Simulation summary

Compound	Symmetry	Case	Method	Remark	Result	expt.
double perovskite Ba2MnO6W	-	-	r2SCAN, quasi-harmonic to first order	-	average linear CTE at 300 K (r2SCAN) 9.9 ppm/°C; r²SCAN mean coefficient of linear thermal expansion (CLTE) between 300 and 1000 K 10.8 ppm/°C; average Grüneisen parameter at 300 K (r2SCAN) 1.60; r2SCAN thermal pressure coefficient at 300 K 3.94 MPa/K	-
CeRu2Si2	I4/mmm	-	DFT-PBEsol	the magnetic order is undecided	maximum local moment m_max 0.26 μ_B; μ0M 0.00 T; magnitude of the spin polarisation P at the Fermi energy 0.00 %; energy advantage of parallel spin alignment over the best alternative arrangement -2 meV per magnetic atom	-
Fe2La2S5	Cmc21	-	DFT-r2SCAN	-	shear modulus G 34 GPa; Young's modulus of elasticity 89 GPa	-
In3PTe3	R3m	no spin	DFT-r2SCAN	-	mean atomic volume 33.6 Å³/atom	-
Bi4Cu3La3	I-43d	-	DFT-HSE06	-	calculated VBM–CBM gap 0.53 eV	-
AlFe3Sc2	R-3m	(02-21)-oriented surface	DFT-r2SCAN	-	surface energy σ 1.92 J/m²	-
Ca2SnO4	Pbam	-	G0W0 from r2SCAN	-	calculated minimum direct gap minus fundamental gap from G0W0, excluding exciton binding 0.03 eV	-
CrSi2-type HfSn2	-	-	r2SCAN+rVV10	-	heat of formation -0.33 eV/atom	-
rhombohedral Sb2Te3	R-3m	-	DFT-HSE06	without spin-orbit coupling	calculated VBM–CBM gap 0.43 eV	band gap = 0.3 eV (tetradymite, 298 K)
RbScO2	R-3m	-	Boltzmann equation in r2SCAN	-	r2SCAN BTE coherent share of κ_lat at 300 K 2.23 %; κL,max/κL,min at 300 K (r2SCAN, BTE) 1.60; lattice thermal conductivity along the least conductive direction at 300 K (BTE, r2SCAN) 6.13 W/mK; r2SCAN Boltzmann-equation mean phonon linewidth relative to frequency at 300 K 2.55 %; r²SCAN-calculated mean κph at 300 K 8.6 W/mK	-
monoclinic BaBiO3	C2/m	-	DFT-r2SCAN	-	heat of formation -2.00 eV/atom	-
AgGaS4Zn2	I-42m	-	DFT-HSE06	-	calculated minimum direct band gap 2.65 eV; calculated Eg (with SOC) 2.65 eV; ρ 4.35 g/cm3; signed distance to the hull of all other phases (positive above) 8 meV/atom	-
GdInO3	P63cm	-	harmonic phonons (r2SCAN, with PBEsol's Born charges)	-	r2SCAN frequency of the lowest optical mode at Γ (negative values denote imaginary frequencies) 64 1/cm; r2SCAN wavenumber of the highest optical mode at Γ excluding the non-analytical term 634 1/cm; r2SCAN frequency of the softest cell-doubling mode (imaginary shown as negative) 39 1/cm; max. imag. phonon freq. (r2SCAN, listed as negative, 0 if none) 0 1/cm; maximum phonon frequency (r2SCAN) 637 1/cm; average phonon frequency ⟨ω⟩ calculated with r2SCAN 306 1/cm	highest zone-centre phonon = 607 cm⁻¹ (powder, Raman scattering)
1:2 ordered perovskite Ba3MgO9Ta2	-	-	DFT-HSE06	-	calculated minimum direct band gap 5.05 eV	-
stannite-type CuGaSe4Zn2	-	-	DFT-HSE06	-	calculated minimum direct band gap 1.76 eV; calculated Eg (with SOC) 1.68 eV; ρ 5.31 g/cm3; signed distance to the hull of all other phases (positive above) 3 meV/atom	-
ordered Mg0.5Zn0.5Se0.5S0.5	P3m1	-	strained cells' levels (r2SCAN, without spin-orbit coupling)	-	electron deformation potential 4.6 eV	-
NiPt2	Pnma	-	DFT-r2SCAN	-	ρ 17.74 g/cm3; signed distance to the hull of all other phases (positive above) 23 meV/atom; cohesive energy per atom 5.44 eV/atom; DOS at EF 0.89 per eV per atom	-
ordered Mg0.5Hg0.5GeP2	I-4	(001)-oriented surface	DFT-r2SCAN	may be polar	surface energy σ 0.81 J/m²	-
chalcopyrite InLiTe2	-	-	r2SCAN+rVV10	-	lattice thermal conductivity κa at 300 K from r2SCAN BTE calculations 3.93 W/mK; b-axis lattice thermal conductivity at 300 K from the Boltzmann transport equation with r2SCAN 3.93 W/mK; c-axis lattice thermal conductivity at 300 K from the Boltzmann transport equation with r2SCAN 5.24 W/mK; Λ50 at 300 K (phonon BTE, r2SCAN) 110.5 nm; directionally averaged lattice thermal conductivity κl at 300 K for a monoisotopic composition (Peierls–Boltzmann equation, r2SCAN) 4.44 W/mK; fractional four-phonon contribution to the inverse lifetime of heat-carrying phonons at 300 K from Boltzmann transport theory at the r2SCAN level 24.8 %	-
Ti4V3	P21/m	-	DFT-r2SCAN	-	current spin polarization P (majority minus minority) 0.00 %; smallest principal value of the plasma frequency tensor 2.10 eV; maximum directional plasma frequency ωp,max 2.56 eV; ρλ 20.1 10⁻¹⁶ Ω m²; ρλ along the best axis 17.9 10⁻¹⁶ Ω m²; ρ0λ along the worst transport axis 22.5 10⁻¹⁶ Ω m²	-
Sc4PtGe3	Pmm2	-	DFT-r2SCAN	-	energy width of the hyperbolic regime 0.00 eV; CIELAB chroma 6; lightness index L* 74; CIELAB red–green component 4; CIELAB yellow-blue coordinate b* 5; lowest of the three principal plasma energies 1.85 eV	-
Ba4O10Zr3	I4/mmm	-	DFT-r2SCAN	-	clamped-ion dielectric permittivity ε(∞) 4.32; frequency of the lowest-lying optical mode 56 1/cm; highest phonon frequency at Γ with the non-analytical term correction 697 1/cm	-
Sr6CdHf(BO3)6	R-3	-	HSE06, on the structure from r2SCANh, of the electrons alone, at long wavelengths	-	HSE06 refractive index 1.735; HSE06-calculated refractive-index anisotropy Δn 0.032	-
Bi2SnTe4	R-3m	-	AMSET without the carriers' screening of phonons (r2SCAN's bands fitted to HSE06's, with spin-orbit coupling)	-	S (AMSET, ne = 10¹⁹ cm⁻³, T = 600 K) 15 μV K⁻¹; 1/τ_POP (electrons, pure crystal, 600 K) 73.3 per ps; ratio of POP to total scattering rate for electrons in the pristine crystal at T = 600 K 88 %; electron conductivity σn at 600 K (10¹⁹ electrons/cm³, AMSET) 399 S/cm	-
BaF6Ti	R-3m	-	r2SCAN+U+rVV10	-	minimum energy separation to the next conduction band for states near the CBM 0.02 eV; effective electron mass mn* in the direction of lowest mass 9.24 m_0; m*e along the heaviest axis 10.16 m_0; splitting between the spin-up and spin-down conduction band minima 0.00 eV; energy separation to the next conduction band at the CBM 0.14 eV; minimum energy spacing between the highest and second-highest valence bands near the band edge 0.38 eV	-
MgSc2Te4	Fd-3m	-	strained cells' levels (r2SCAN, without spin-orbit coupling)	-	hole deformation potential Ξh 1.0 eV	-
Cd2Sn2AsP3	C2	temperature: 300, mass of: As, mass: 31.0	Boltzmann equation in r2SCAN+rVV10, with As's mass set to 31	-	directionally averaged κL at 300 K from the r2SCAN phonon BTE with one element's mass altered 13.25 W/mK; phonon thermal conductivity κph in the highest-κ direction at 300 K, from the Boltzmann equation with r2SCAN and a modified mass for one element 13.92 W/mK; r2SCAN BTE phonon thermal conductivity κph in the direction of poorest heat conduction at 300 K, with one element assigned a different mass 12.44 W/mK; ratio of maximum to minimum directional lattice thermal conductivity at 300 K from the Boltzmann transport equation with r2SCAN and an altered atomic mass for one element 1.12; orientationally averaged lattice thermal conductivity κl at 300 K with monoisotopic elements and mass substitution on one species (Peierls–Boltzmann equation, r2SCAN) 13.79 W/mK; average frequency-normalised phonon broadening at 300 K from Boltzmann transport in r2SCAN with a modified mass for one element 0.53 %	-
ordered RuSe0.5S1.5	R-3	-	DFT-HSE06	-	calculated VBM–CBM gap 1.37 eV	-
InO3Sn	P-31m	-	DFT-r2SCAN	-	total magnetic moment per atom 0.00 μB/atom	-
CdHfO3	Pnma	-	DFT-r2SCAN	-	heat of formation -2.77 eV/atom	-
Ca2CdP2	Cmc21	-	r2SCAN with independent particles and HSE06's gap, at long wavelengths	-	Δn(ω→0) in the IPA 0.080; zero-frequency IPA refractive index n(0) 2.87	-
BiS6Y3	P21/m	-	DFT-r2SCAN	-	mean atomic volume 24.0 Å³/atom	-